Simulation summary

* Ir2Ga2Sn (P-3m1): GGA-PBEsol (remark: without LO-TO splitting) highest zone-center phonon 234 cm⁻¹
* KHf2PbS6 (No. 15): MACE-MPA-0 (machine-learned potential) (remark: without LO-TO splitting) highest zone-center phonon 349 cm⁻¹
* Li2HfBr6 (P-31m): MACE-MPA-0+D3(BJ) (machine-learned potential) (remark: without LO-TO splitting) highest zone-center phonon 304 cm⁻¹
* Co2NbGe2 (I4/mmm): HSE (remark: without LO-TO splitting) highest zone-center phonon 367 cm⁻¹
* BaSiN2 (I-42d): PBEsol+D3(BJ) (remark: without LO-TO splitting) highest zone-center phonon 967 cm⁻¹
* NaC9H7O7 (No. 2), -1.5% uniaxial deformation along [001], cell otherwise fixed: r2SCAN+D3(BJ) (remark: without LO-TO splitting) highest zone-center phonon 3585 cm⁻¹
* C5H6O2 (No. 14), 3 GPa: rVV10 (remark: without LO-TO splitting) highest zone-center phonon 3164 cm⁻¹
* tetragonal yttrium oxyfluoride, using the PuOF cell parameters: PET-OMat-S (machine-learned potential) (remark: without LO-TO splitting) highest zone-center phonon 479 cm⁻¹
* TaMn4Al3 (No. 123): GGA-PBEsol (remark: without LO-TO splitting) highest zone-center phonon 337 cm⁻¹
* Ge6H22N2O6P2 (No. 14): MACE-MPA-0+D3(BJ) (machine-learned potential) (remark: without LO-TO splitting) highest zone-center phonon 3621 cm⁻¹
* Cu4AgAl5 (No. 123): PET-OMat-S (machine-learned potential) (remark: without LO-TO splitting) highest zone-center phonon 265 cm⁻¹
* C4H12Br4CuN2 (No. 15): r2SCAN+D3(BJ) (remark: without LO-TO splitting) highest zone-center phonon 3280 cm⁻¹
* C5H8NO3PS (P21/c), at 1.5 GPa: HSE06+D3(BJ) (remark: without LO-TO splitting) highest zone-center phonon 3256 cm⁻¹
* FePd3Cu (No. 63): MACE-MPA-0 (machine-learned potential) (remark: without LO-TO splitting) highest zone-center phonon 219 cm⁻¹
* MnCoSe2 (No. 115): rVV10 (remark: doubtful; without LO-TO splitting) highest zone-center phonon 291 cm⁻¹
* SBr3 (No. 8): PET-OMAD-S+D3(BJ) (machine-learned potential) (remark: without LO-TO splitting) highest zone-center phonon 349 cm⁻¹
* CdBi2S4 (No. 166): PET-MAD-S 1.6+D3(BJ) (machine-learned potential) (remark: without LO-TO splitting) highest zone-center phonon 270 cm⁻¹
* LiTaI6 (No. 12): PET-OMat-S+D3(BJ) (machine-learned potential) (remark: without LO-TO splitting) highest zone-center phonon 257 cm⁻¹
* ScTaO4 (scandium tantalate) (No. 65), uniaxial strain ε = -1% along [010]: GGA-PBEsol (remark: without LO-TO splitting) highest zone-center phonon 818 cm⁻¹
* ScCd2Zn (No. 225): GGA-PBEsol (remark: without LO-TO splitting) highest zone-center phonon 213 cm⁻¹
* PdSi3P4 (I-42m): SevenNet-l3i5 (machine-learned potential) (remark: without LO-TO splitting) highest zone-center phonon 409 cm⁻¹
* SrPdNiAl5 (No. 44): GGA-PBEsol (remark: without LO-TO splitting) highest zone-center phonon 430 cm⁻¹
* YAG (YAG): SevenNet-0 (machine-learned potential) (remark: without LO-TO splitting) highest zone-center phonon 827 cm⁻¹; vs measured: highest zone-centre phonon 857 cm⁻¹ (garnet, powder, 300 K, Raman spectroscopy)
* Cd2Hg4S3Se3 (P3m1): GGA-PBEsol (remark: without LO-TO splitting) highest zone-center phonon 274 cm⁻¹
* ordered Cd0.5Zn2.5Ga2 (No. 166): GGA-PBEsol (remark: without LO-TO splitting) highest zone-center phonon 224 cm⁻¹
* Nb3InN (No. 63): HSE (remark: without LO-TO splitting) highest zone-center phonon 588 cm⁻¹
* HfZr2Cu (No. 123): LDA (remark: without LO-TO splitting) highest zone-center phonon 191 cm⁻¹
* SrAu2In2 (P4/nmm): MACE-MPA-0 (machine-learned potential) (remark: without LO-TO splitting) highest zone-center phonon 144 cm⁻¹
* GaHfZr2N4 (No. 10): HSE (remark: without LO-TO splitting) highest zone-center phonon 598 cm⁻¹
* Mo4AlSn (No. 97): GGA-PBEsol (remark: without LO-TO splitting) highest zone-center phonon 452 cm⁻¹
* Mg4LaAl3 (No. 123): GGA-PBEsol (remark: without LO-TO splitting) highest zone-center phonon 399 cm⁻¹
* ZrTi2Nb6 (No. 12): GGA-PBEsol (remark: without LO-TO splitting) highest zone-center phonon 203 cm⁻¹